Q: What does r²SCAN+rVV10 give for tetragonal Pb2TiNbO6 (#123) (at 5 GPa)?
A: The electronic density of states near the Fermi level (within about 0.2 eV) is 0.224 states/eV per atom.

Experimentally, unstrained Cr2Se3 (R-3) has an ordered moment of 2.6 μB (for Cr, 6.5 K, quoted from the magnetic structure study of Adachi et al.).
Q: What does DFT (PBEsol) give for Cr2Se3 (R-3) (+0.75% uniaxial strain along [0001])?
A: The electronic density of states near the Fermi level (within about 0.2 eV) is 0.138 states/eV per atom, the largest atomic spin magnetic moment is 2.537 Bohr magnetons, the E(ε) − E(0) is 0.194 meV/atom and the uniaxial stress (tension positive) is 0.493 GPa.

Q: What does DFT (PBEsol) give for hexagonal SnSeTe (#186)?
A: The electronic density of states near the Fermi level (within about 0.2 eV) is 0.590 states/eV per atom.

Task: estimate the DFT (PBEsol) result for hexagonal Ti6GaSb (#187).
Answer: electronic density of states near the Fermi level (within about 0.2 eV) 1.022 states/eV per atom

Task: estimate the SCAN result for cubic gallium (#220).
Answer: electronic density of states near the Fermi level (within about 0.2 eV) 0.372 states/eV per atom

Task: estimate the SCAN result for tetragonal RuCoAl2 (#139) (under uniaxial strain of +2% in the [100] direction) (remark: doubtful).
Answer: electronic density of states near the Fermi level (within about 0.2 eV) 0.326 states/eV per atom

Task: estimate the DFT (PBE) result for LaBi (Fm-3m) (on the lattice of LaSb).
Answer: electronic density of states near the Fermi level (within about 0.2 eV) 0.150 states/eV per atom, mean Fermi speed 5.350 10⁵ m/s, Hill shear modulus 29.88 GPa, aggregate Young's modulus Y (VRH) 76.85 GPa, C11 148.5 GPa and C12 15.56 GPa

Task: estimate the DFT-LDA result for trigonal ReMoS3Se (#156).
Answer: electronic density of states near the Fermi level (within about 0.2 eV) 0.380 states/eV per atom